{"compound": "FePdSb4", "space_group": "P21212", "method": "r2SCAN meta-GGA", "volume [A^3/atom]": 22.2}
{"compound": "Sr2HfO3", "space_group": "Immm", "method": "r2SCAN meta-GGA", "volume [A^3/atom]": 16.6}
{"compound": "Li₈LuScTi₄Te₁₃", "space_group": "P3m1", "method": "r2SCAN meta-GGA", "volume [A^3/atom]": 24.9}
{"compound": "WSi", "space_group": "P4/nmm", "system": "treated as non-magnetic", "method": "r2SCAN meta-GGA", "volume [A^3/atom]": 14.0}
{"compound": "Ca₂SBr₂", "space_group": "R3̄m", "method": "r2SCAN meta-GGA", "volume [A^3/atom]": 29.2}
{"compound": "TaFe₂Rh", "space_group": "P4/mmm", "method": "r2SCAN meta-GGA", "volume [A^3/atom]": 13.7}
{"compound": "Li₇VAl₇Si₈", "space_group": "F4̄3m", "method": "r2SCAN meta-GGA", "volume [A^3/atom]": 17.8}
{"compound": "Ca2Al5F19", "space_group": "C2/m", "method": "r2SCAN meta-GGA", "volume [A^3/atom]": 12.1}
{"compound": "BaCu3O4", "space_group": "P4/mmm", "method": "r2SCAN meta-GGA", "volume [A^3/atom]": 14.9, "expt.": "BaCu3O4 (Cmmm): volume 14.97 Å³/atom (diffraction)"}
{"compound": "Ta₂RhZn", "space_group": "R3̄m", "system": "treated as non-magnetic", "method": "r2SCAN meta-GGA", "volume [A^3/atom]": 15.9}
{"compound": "B₅C₂", "space_group": "P2₁/c", "method": "r2SCAN meta-GGA", "volume [A^3/atom]": 6.8}
{"compound": "Pb2F3", "space_group": "P4/nmm", "method": "r2SCAN+rVV10", "volume [A^3/atom]": 18.3}